SbO2 (Pna21): theory against experiment

Formation energy: lab: -907.5 kJ/mol for Sb2O4, or -1.568 eV/atom (formation enthalpy, cervantite, 298.15 K); -214 kcal/mol for Sb2O4, or -1.55 eV/atom (formation enthalpy, orthorhombic, 298 K) | calculated: r²SCANh -1.486 eV/atom; PBE+D3 -1.393 eV/atom; PBE -1.301 eV/atom; LDA -1.66 eV/atom; revPBE -1.151 eV/atom; PBE0 -1.352 eV/atom; optB86b-vdW -1.467 eV/atom; HSE06+D3 -1.414 eV/atom; r²SCAN+rVV10 -1.566 eV/atom; r²SCAN -1.496 eV/atom; vdW-DF-cx -1.426 eV/atom; RPA, on the r²SCAN structure -1.51 eV/atom; PET-OMat (a learned potential that was trained on PBE), at its own relaxed structure and not DFT's -1.363 eV/atom; HSE06 -1.335 eV/atom
Static dielectric constant: lab: 10.1 (cervantite, at 1.75-2 MHz) | calculated: r²SCAN 18.3
Volume: lab: 12.81 Å³/atom (diffraction); 12.83 Å³/atom (diffraction); 12.90 Å³/atom (diffraction) | calculated: LDA 12.62 Å³/atom; PBE+D3 13.19 Å³/atom; vdW-DF3-opt2 13.2 Å³/atom; rev-vdW-DF2 13.27 Å³/atom; r²SCAN 13.04 Å³/atom; PBE 13.66 Å³/atom; PBEsol 13.04 Å³/atom; PET-MAD (a learned potential that was trained on r²SCAN), at its own relaxed structure and not DFT's 13.05 Å³/atom; MS2 13.08 Å³/atom; PBE0 13.01 Å³/atom; HSE06 13.02 Å³/atom; HSEsol 12.65 Å³/atom; B3LYP 13.56 Å³/atom; RPBE 14.12 Å³/atom
Density: lab: 6.5 g/cm³ (cervantite, typical value for natural mineral); 6.64 g/cm³ (orthorhombic, 298 K) | calculated: r²SCAN 6.53 g/cm³; PBEsol 6.528 g/cm³; r²SCAN+rVV10 6.62 g/cm³
Bulk modulus: lab: 143 GPa (α) | calculated: r²SCAN 106 GPa; r²SCAN+rVV10 112 GPa
Band gap: lab: 3.26 eV (powder, UV-vis absorption at room temperature) | calculated: PBEsol 2.05 eV; vdW-DF3-opt2 2.06 eV; LDA 2.21 eV; B3LYP 3.54 eV; MS2 2.23 eV; PBE 1.91 eV; PBE+D3 2.06 eV; optB88-vdW 2.03 eV; PBE0 4.06 eV; SCAN 2.38 eV; BLYP 1.71 eV; vdW-DF2 1.72 eV; LAK 2.70 eV; r²SCAN 2.62 eV